First-principles data

FeO2 in P21/c by r2SCAN+U → computed direct gap E_g^dir 0.95 eV
Bi2 Cs2 La1 Li1 in Ibam, No. 72 by DFT-r2SCAN → mass density 5.12 g/cm^3, energy relative to the most stable decomposition products 45 meV per atom, cohesive energy (E_coh) 2.68 eV/atom
ZnAlPSe in Pmc21 by DFT-r2SCAN → heat of formation -0.75 eV/atom
K2 Mn2 O17 V9 in P1, No. 1 by r2SCANh → computed direct gap E_g^dir 0.99 eV, mass density 4.19 g/cm^3
Eu1 S2 Sr1 in P4/mmm, No. 123 by r2SCAN+rVV10 → computed energy gap 0.00 eV
Cr1 F4 K2 in I4/mmm, No. 139 by DFT-r2SCAN → atomic volume 16.2 A^3/atom
Cu3 I3 Pt1 Te2 in P-3m1, No. 164 by r2SCAN+rVV10 → atomic volume 26.3 A^3/atom
As2 Au3 Cs3 in R-3m, No. 166 by r2SCAN+rVV10 → ε(0) 11.5
Br2 Hf1 I1 in Pm, No. 6 by HSEsol → computed energy gap 0.77 eV
Ag2 Ba1 Si1 Te4 in I222, No. 23 by DFT-PBE → mass density 5.60 g/cm^3, cohesive energy (E_coh) 3.18 eV/atom, electronic DOS g(E_F) 0.02 per eV per atom
In1 O2 Tl1 in R-3m, No. 166 by r2SCAN+rVV10 → magnetic moment 0.00 μ_B/atom
Co4 Mn1 P1 in P4/nmm, No. 129 by DFT-r2SCAN → heat of formation -0.18 eV/atom
LiBF4 in Cmcm by PBE0 → computed energy gap 11.59 eV
titanium diberyllide (TiBe2) in Fd-3m, No. 227 by DFT-r2SCAN → atomic volume 11.1 A^3/atom
ZnGa2Se4 in P-42m by r2SCAN+rVV10 → atomic volume 23.6 A^3/atom
Cs2 O3 Sn2 in R-3m, No. 166 by DFT-PBE → atomic volume 27.7 A^3/atom [observed: Cs2 O3 Sn2 (Pnma): volume = 26.63 Å³/atom (diffraction)]